When AlKSiO<sub>4</sub> [No. 82] (+1.2% isotropic strain within the (110) plane) is calculated with MACE-MPA-0 (machine-learned potential), the cell volume per atom is 16.3 Å3/atom. Experiment gives unstrained AlKSiO4 (P63) a volume of 14.32 Å³/atom (diffraction).
We ran r2SCAN-L on LuCdAsS [No. 160] and found that its E<sub>f</sub> is -0.97 eV/atom.
When D022 Pd<sub>3</sub>V is calculated with MACE-MPA-0 (machine-learned potential), the lowest q = 0 optical phonon frequency ν<sub>opt</sub> (minus sign if imaginary) is 113.0 1/cm.
When HgP2 [I4122] is calculated with GGA-PBEsol, the N(E) within ~0.2 eV of E<sub>F</sub> is 0.079 states/eV per atom, the single-crystal elastic constant C11 is 62.02 GPa, the single-crystal elastic constant C12 is 42.43 GPa, the single-crystal elastic constant C13 is 44.80 GPa, the single-crystal elastic constant C33 is 107.3 GPa and the polycrystalline shear modulus in the Voigt-Reuss-Hill approximation is 10.84 GPa.